Q: What does r²SCAN give for P2SrZn2 in P-3m1?
A: The calculated minimum direct band gap is 1.26 eV.
When P2SrZn2 (P-3m1) is measured, the smallest direct gap is 1.89 eV (powder, diffuse reflectance).

Task: estimate the PBE0 result for F2Zn in P3221.
Answer: calculated minimum direct band gap 7.26 eV, ρ 2.89 g cm⁻³ and energy relative to competing phases 103 meV/atom
Experimentally, F2Zn (P42/mnm) has a band gap of 7.0 eV. Experimentally, F2Zn (tetragonal, P42/mnm) has a density of 4.84 g/cm³.

Task: estimate the HSE06 result for AsBiKRb in P212121.
Answer: calculated minimum direct band gap 1.01 eV

Task: estimate the r²SCAN result for Li3NaO5W in P-1.
Answer: calculated minimum direct band gap 4.10 eV

Q: What does HSE06 give for H6IrK2Tl in Fm-3m?
A: The calculated minimum direct band gap is 2.59 eV.

Task: estimate the PBE result for AlNaSn2 in I-42d.
Answer: calculated minimum direct band gap 0.34 eV

Task: estimate the r2SCAN+rVV10 result for ClGa in Pnma.
Answer: calculated minimum direct band gap 1.83 eV

Task: estimate the PBE result for CaNaP in P-62m.
Answer: calculated minimum direct band gap 1.31 eV

Task: estimate the HSE06 result for Au4Cs3Li in Pmmn.
Answer: calculated minimum direct band gap 1.15 eV

Task: estimate the HSE06 result for AgFPbSe in R-3m.
Answer: calculated minimum direct band gap 2.15 eV

Task: estimate the HSE06 result for stannite CuGaS4Zn2.
Answer: calculated minimum direct band gap 2.63 eV

Q: What does HSE06 give for InRbSn2Te6 in P1?
A: The calculated minimum direct band gap is 1.72 eV.

Task: estimate the HSE06 result for F4HgTl2 in I4/mmm.
Answer: calculated minimum direct band gap 4.26 eV, ρ 7.83 g cm⁻³ and energy relative to competing phases 44 meV/atom

Q: What does PBE0 give for cubic perovskite CsF3Mg?
A: The calculated minimum direct band gap is 9.77 eV, the ρ is 4.78 g cm⁻³ and the energy relative to competing phases is 63 meV/atom.

Q: What does r²SCAN give for normal spinel In2MgS4?
A: The calculated minimum direct band gap is 2.21 eV.

Task: estimate the HSE06 result for LiN3Si2 in Pna21.
Answer: calculated minimum direct band gap 6.47 eV, ρ 3.05 g cm⁻³ and energy relative to competing phases 52 meV/atom

Q: What does HSEsol give for LiPSi in Imm2?
A: The calculated minimum direct band gap is 0.66 eV and the ρ is 2.09 g cm⁻³.

Task: estimate the HSE06 result for Cl2CuNa in R-3m.
Answer: calculated minimum direct band gap 4.91 eV

Task: estimate the r²SCAN result for orthorhombic AgO3Ta.
Answer: calculated minimum direct band gap 2.17 eV

Task: estimate the HSE06 result for AuCs6SbTe in P212121.
Answer: calculated minimum direct band gap 0.86 eV

Task: estimate the r2SCAN+rVV10 result for elpasolite CoCs2F6K.
Answer: calculated minimum direct band gap 2.65 eV

Task: estimate the HSE06 result for AuClTe in P21/c.
Answer: calculated minimum direct band gap 1.58 eV

Q: What does r²SCAN give for B2BeCN4 in I-4?
A: The calculated minimum direct band gap is 4.38 eV.

Q: What does HSEsol give for RbCaAs in P4/nmm?
A: The calculated minimum direct band gap is 2.27 eV, the ρ is 3.25 g cm⁻³ and the energy relative to competing phases is -90 meV/atom.

Q: What does HSE06 give for S2Th in P63mc?
A: The calculated minimum direct band gap is 3.67 eV.

Task: estimate the HSEsol result for cristobalite-like GeSe2 in I-42d.
Answer: calculated minimum direct band gap 2.77 eV and ρ 4.72 g cm⁻³
Experimentally, GeSe2 (P21/c) has a band gap of 2.5 eV (crystalline). Experimentally, GeSe2 (orthorhombic) has a density of 4.345 g/cm³.

Q: What does HSE06 give for FePSe in P21/c?
A: The calculated minimum direct band gap is 2.17 eV.

Task: estimate the HSE06 result for LiLuO2 in P21/c.
Answer: calculated minimum direct band gap 6.05 eV

Task: estimate the r²SCAN result for Fe3Mo5N8 in R3m.
Answer: calculated minimum direct band gap 0.31 eV

Q: What does r2SCAN+U give for FeHf(BO3)2 in P-1?
A: The calculated minimum direct band gap is 3.32 eV.

Task: estimate the HSE06 result for BaO4S in I4/mmm.
Answer: calculated minimum direct band gap 5.45 eV, ρ 1.35 g cm⁻³ and energy relative to competing phases 234 meV/atom
In experiments on BaO4S (rhombic, Pnma), the density is 4.5 g/cm³.

Q: What does HSE06 give for AuHg2ITe2 in C2?
A: The calculated minimum direct band gap is 2.26 eV.